[HSE] Pt15RuSe16 [Fmmm]: computed band gap = 0.9 eV
[DD-RSH-CAM with spin-orbit coupling] BaHfN2 [P4/nmm]: computed band gap = 2.5 eV [observed: band gap = 2.17 eV (polycrystal, optical absorption edge)]
[HSE] Ti9C2N4 [P-3c1]: computed band gap = 0.0 eV
[G0W0 with spin-orbit coupling] SrSn2O3 [Pcca]: computed band gap = 3.7 eV
[HSE06 with spin-orbit coupling] Be2TeSe [I-42d]: computed band gap = 2.7 eV
[HSE] LiSr17Cu18P18 [P3m1]: computed band gap = 0.0 eV
[r2SCAN+rVV10] CdGa4Sb4Se [Cm]: computed band gap = 0.5 eV
[HSE] fcc neon: computed band gap = 14.3 eV [observed: band gap = 21.69 eV (experimental value quoted from Haensel et al.)]
[r2SCAN+rVV10] Na3In2Sb3 [Cmcm]: computed band gap = 0.0 eV
[HSE] Zr2Ti3Sn5O15 [Pmm2]: computed band gap = 2.3 eV
[HSE] La17TmSc6O36 [P1] (remark: 4f levels left out): computed band gap = 5.6 eV
[B3LYP] AlSn15O32 [Fmmm]: computed band gap = 1.1 eV
[HSE06 with spin-orbit coupling] InGe2SbTe5 [P3m1]: computed band gap = 0.3 eV
[HSE] tin monosulfide (SnS) [Pmn2_1]: computed band gap = 1.2 eV [observed: SnS (Pnma): band gap = 1.07 eV]
[PBE0] layered perovskite strontium orthotitanate: computed band gap = 4.3 eV [observed: optical gap = 3.46 eV (from a Tauc plot for an indirect gap, at an unstated temperature, by diffuse reflectance, on a powder)]
[r²SCAN] In2SeS2 [Cc]: computed band gap = 1.0 eV
[r²SCAN] rubidium tetrathiomolybdate (Rb2MoS4) [Pnma]: computed band gap = 1.8 eV
[HSE] Sc3InS6 [C2/c]: computed band gap = 2.2 eV
[HSE] melilite-type Ca2CoSi2O7: computed band gap = 4.5 eV
[HSE06+D3] HgZn4Se5 [R3m]: computed band gap = 1.3 eV
[DD-RSH-CAM with spin-orbit coupling] Ag2GeS3 [Cmc2_1]: computed band gap = 2.0 eV [observed: band gap = 1.98 eV (optical absorption edge)]
[r2SCAN+U+rVV10] magnesiochromite (magnesium chromite): computed band gap = 3.2 eV [observed: MgCr2O4 (Fd-3m): band gap = 3.47 eV (nanostructure, UV-vis absorbance)]
[GGA-PBEsol] Hg8Cd7PdO16 [C2/m]: computed band gap = 0.0 eV
[HSE] CaLaCrVO6 [Pc]: computed band gap = 2.8 eV
[r²SCAN] Bi2CoFeO6 [P4mm]: computed band gap = 1.5 eV
[HSEsol] Ag16Al15SbTe8Se24 [P1]: computed band gap = 1.8 eV
[HSE] Cd2TiO4 [Pbam]: computed band gap = 3.1 eV
[HSE] palladium selenate (PdSeO4) [C2/c]: computed band gap = 3.3 eV
[HSE] Sr3La4O9 [Cc]: computed band gap = 5.3 eV
[r2SCANh] Bi3GaNb12O36 [Cm]: computed band gap = 3.6 eV
[HSE] rubidium zinc phosphate (RbZnPO4) [P2_1]: computed band gap = 5.7 eV
[B3LYP] Pb7AlTi8O24 [Cm]: computed band gap = 1.6 eV